orthorhombic HfTiAu8Zn6 (Cmmm), +2.4% [100] uniaxial strain by mBEEF → electronic DOS in a window of about ±0.4 eV centered on the Fermi energy 0.419 states/eV per atom
tetragonal Zr5Ru4In (P4/mmm), +1.2% [100] uniaxial strain by r²SCAN → lattice parameter c 17.29 Å, mass density 8.807 g/cm3, nearest-neighbor distance averaged over all atoms 2.851 Å, shortest Zr nearest-neighbour distance 2.812 Å, longest center-to-vertex distance in the Zr coordination polyhedron 3.283 Å, strain averaged over the two transverse directions -0.337 %
ScCo2Sn (Fm-3m) by HSE12s → electronic DOS in a window of about ±0.4 eV centered on the Fermi energy 0.392 states/eV per atom, spin polarization near the Fermi level -54.26 %, largest atomic spin magnetic moment 1.825 μ_B [lab value: ordered moment = 0.55 μB (for Co, magnetization at 5 K)]
CuBiSb (I4mm), on the lattice of CuInSb by LDA → electronic DOS in a window of about ±0.2 eV centered on the Fermi energy 0.538 states/eV per atom
Hf3NbC2Si2 (P3m1), +4.5% uniaxial strain along [1-100] by GGA-PBEsol → calculated bandgap 0.00 eV
Al5InP2As4 (P3m1), -1% uniaxial strain along [1-100] by GGA-PBEsol → V/N 22.8 Å3/atom
monoclinic Ni4Mo3WO16 (C2) by vdW-DF-cx → largest atomic spin magnetic moment 1.494 μ_B
tetragonal CoCu3Ni4 (P4/mmm) by SevenNet-l3i5 (machine-learned potential) (remark: without LO-TO splitting) → highest phonon wavenumber at q = 0 (without LO–TO splitting) 311 cm^-1